Computed values

formula & symmetry & system & method & remark & result & experiment \\
\hline
Li2CdGeS4 & Pmn21 & neutral Li-on-Ge antisite, 32-atom cell & PBE0 & - & computed largest E$_g$ near the Fermi energy 1.781 eV; computed gap between the highest occupied and lowest unoccupied levels 1.781 eV; net spin magnetisation per cell 1 μB; maximum spin magnetic moment on a single atom 0.236 μB & undoped Li2CdGeS4 (Pmn21): band gap 3.1 eV (powder, diffuse reflectance) \\
Cu2CdSiS4 & Pmn21 & Cr substituting for Cd, 1 in 4 & HSE06 & - & computed largest E$_g$ near the Fermi energy 1.584 eV; computed gap between the highest occupied and lowest unoccupied levels 1.584 eV; net spin magnetisation per cell 4 μB; maximum spin magnetic moment on a single atom 3.560 μB & undoped Cu2CdSiS4 (wurtz-stannite, Pmn21): band gap 2.45 eV (300 K, indirect) \\
triclinic Ba$_6$Ti$_6$PO$_{17}$ & #1 & - & r2SCAN & - & computed largest E$_g$ near the Fermi energy 0.500 eV; computed gap between the highest occupied and lowest unoccupied levels 0.000 eV & - \\
ScGeBiTe$_4$ & - & 2D sheet & PBEsol & - & computed largest E$_g$ near the Fermi energy 0.892 eV; computed gap between the highest occupied and lowest unoccupied levels 0.892 eV & - \\
monoclinic Ag$_2$HgGeS$_2$Se$_2$ & #5 & neutral sulfur antisite on the selenium site (SSe), 32-atom cell & r2SCANh & - & computed largest E$_g$ near the Fermi energy 0.852 eV; computed gap between the highest occupied and lowest unoccupied levels 0.852 eV & - \\
triclinic CuC$_4$NH$_3$I & #2 & gold replacing copper (AuCu), 1 in 4 & HSE06+D3(BJ) & - & computed largest E$_g$ near the Fermi energy 1.966 eV; computed gap between the highest occupied and lowest unoccupied levels 1.966 eV & undoped CuC4NH3I (P-1): optical gap 2.28 eV (powder, diffuse reflectance) \\
α-quartz SiO2 & P3221 & Cd substituting for Si, 1 in 18 & PBEsol & - & computed largest E$_g$ near the Fermi energy 4.797 eV; computed gap between the highest occupied and lowest unoccupied levels 0.084 eV & undoped SiO2 (quartz, P3121): band gap 9.0 eV (approximate) \\
monoclinic Sn$_3$GeO$_5$ & #4 & neutral oxygen-site vacancy (VO) (site 2 of 5), 36-atom cell & r2SCAN & - & computed largest E$_g$ near the Fermi energy 1.597 eV; computed gap between the highest occupied and lowest unoccupied levels 1.597 eV & - \\
tetragonal Cu$_2$BiInSe$_4$ & #121 & - & HSE06 & - & computed largest E$_g$ near the Fermi energy 1.300 eV; computed gap between the highest occupied and lowest unoccupied levels 1.300 eV & - \\
Sc4In3N7 & Imm2 & - & DD-r2SCANH & - & computed largest E$_g$ near the Fermi energy 2.278 eV; computed gap between the highest occupied and lowest unoccupied levels 2.278 eV & - \\
LuScS$_2$Br$_2$ & - & neutral lutetium antisite on the scandium site (LuSc) in a sheet, 36-atom cell & HISS & - & computed largest E$_g$ near the Fermi energy 3.986 eV; computed gap between the highest occupied and lowest unoccupied levels 3.986 eV & - \\
Sn$_2$S$_3$Te & - & phosphorus replacing sulfur (PS) (site 2 of 3) in a sheet, 1 in 18 & PBEsol & - & computed largest E$_g$ near the Fermi energy 0.207 eV; computed gap between the highest occupied and lowest unoccupied levels 0.000 eV & - \\
zinc-blende beryllium sulfide & #216 & tellurium replacing beryllium (TeBe), 1 in 27 & PBEsol & - & computed largest E$_g$ near the Fermi energy 0.709 eV; computed gap between the highest occupied and lowest unoccupied levels 0.709 eV & undoped BeS (F-43m): band gap 5.5 eV \\
MgAl2O4 & Cmcm & Sb substituting for Mg, 1 in 10 & GW (G0W0@r2SCAN) & - & computed largest E$_g$ near the Fermi energy 2.959 eV; computed gap between the highest occupied and lowest unoccupied levels 2.833 eV & - \\
monoclinic Cd$_3$S$_2$Te & #8 & neutral tellurium-site vacancy (VTe) (site 2 of 2), 36-atom cell & rev-vdW-DF2 & - & computed largest E$_g$ near the Fermi energy 0.855 eV; computed gap between the highest occupied and lowest unoccupied levels 0.855 eV & - \\
monoclinic HfZrSn$_2$S$_8$ & #10 & - & r2SCAN0 & - & computed largest E$_g$ near the Fermi energy 1.669 eV; computed gap between the highest occupied and lowest unoccupied levels 1.669 eV & - \\
monoclinic Rb$_2$SiS$_3$ & #12 & strontium replacing rubidium (SrRb) (5-fold site), 1 in 12 & HSE06 & - & computed largest E$_g$ near the Fermi energy 3.732 eV; computed gap between the highest occupied and lowest unoccupied levels 0.000 eV & - \\
RbKTl2Cl4 & P2/m & - & PBEsol & - & computed largest E$_g$ near the Fermi energy 3.393 eV; computed gap between the highest occupied and lowest unoccupied levels 3.393 eV & - \\
tetragonal AgHg$_2$AlTe$_4$ & #121 & zinc replacing mercury (ZnHg), 1 in 8 & sX-LDA & - & computed largest E$_g$ near the Fermi energy 0.796 eV; computed gap between the highest occupied and lowest unoccupied levels 0.796 eV & - \\
rhombohedral silver indium sulfide & #160 & neutral silver self-interstitial (Ag$_\text{i}$), 28-atom cell & r2SCAN & - & computed largest E$_g$ near the Fermi energy 0.945 eV; computed gap between the highest occupied and lowest unoccupied levels 0.000 eV & undoped AgInS2 (chalcopyrite, I-42d): band gap 1.9 eV (298 K, low-temperature form) \\
monoclinic Li$_2$YScSe$_4$ & #10 & hafnium replacing scandium (HfSc), 1 in 4 & HSE06 & - & computed largest E$_g$ near the Fermi energy 2.015 eV; computed gap between the highest occupied and lowest unoccupied levels 0.000 eV & - \\
monoclinic NaBiHf$_2$O$_6$ & #12 & - & DD-r2SCANH & - & computed largest E$_g$ near the Fermi energy 5.367 eV; computed gap between the highest occupied and lowest unoccupied levels 5.367 eV & - \\
pyrochlore gadolinium stannate & - & - & DD-RSH-CAM & - & computed largest E$_g$ near the Fermi energy 5.540 eV; computed gap between the highest occupied and lowest unoccupied levels 5.540 eV; maximum spin magnetic moment on a single atom 6.981 μB & band gap 4.9 eV (experimental value quoted from Pei et al.), ordered moment 6 μB (pyrochlore, for Gd, 0.1 K, powder neutron diffraction) \\
Cs2MgI4 & I4/mmm & - & HSE06 & - & computed largest E$_g$ near the Fermi energy 3.524 eV; computed gap between the highest occupied and lowest unoccupied levels 3.524 eV & - \\
BaZnCl4 & Pbcn & neutral Ba vacancy, 24-atom cell & HSE12 & - & computed largest E$_g$ near the Fermi energy 5.585 eV; computed gap between the highest occupied and lowest unoccupied levels 0.000 eV; net spin magnetisation per cell 2 μB; maximum spin magnetic moment on a single atom 0.298 μB & - \\
Pb3Mn3P2TeO14 & P321 & - & HSE06 & not the ground state & computed largest E$_g$ near the Fermi energy 3.479 eV; computed gap between the highest occupied and lowest unoccupied levels 3.479 eV; maximum spin magnetic moment on a single atom 4.289 μB & - \\
rhombohedral K$_2$TlGaF$_6$ & #148 & - & HSE06 & - & computed largest E$_g$ near the Fermi energy 6.016 eV; computed gap between the highest occupied and lowest unoccupied levels 6.016 eV & - \\
monoclinic InGa$_5$N$_2$As$_4$ & #6 & antimony replacing arsenic (SbAs) (site 3 of 4), 1 in 8 & PBE0 & doubtful & computed largest E$_g$ near the Fermi energy 0.283 eV; computed gap between the highest occupied and lowest unoccupied levels 0.283 eV & - \\
monoclinic Al$_3$N$_2$P & #8 & neutral phosphorus antisite on the aluminum site (PAl) (site 5 of 6), 36-atom cell & HSE06 & - & computed largest E$_g$ near the Fermi energy 0.788 eV; computed gap between the highest occupied and lowest unoccupied levels 0.000 eV & - \\
AgVF6 & P42/mcm & neutral F vacancy (site 2 of 2), 32-atom cell & DD-PBE0 & doubtful & computed largest E$_g$ near the Fermi energy 2.335 eV & - \\
rhombohedral Ba$_2$LaTaO$_6$ & #148 & neutral lanthanum antisite on the barium site (LaBa), 30-atom cell & DD-r2SCANH & - & computed largest E$_g$ near the Fermi energy 5.163 eV; maximum spin magnetic moment on a single atom 0.191 μB & - \\
trigonal Zn$_3$Se$_2$Te & #156 & bromine replacing selenium (BrSe) (site 1 of 4), 1 in 16 & HSE06 & - & computed largest E$_g$ near the Fermi energy 1.149 eV; computed gap between the highest occupied and lowest unoccupied levels 0.000 eV & - \\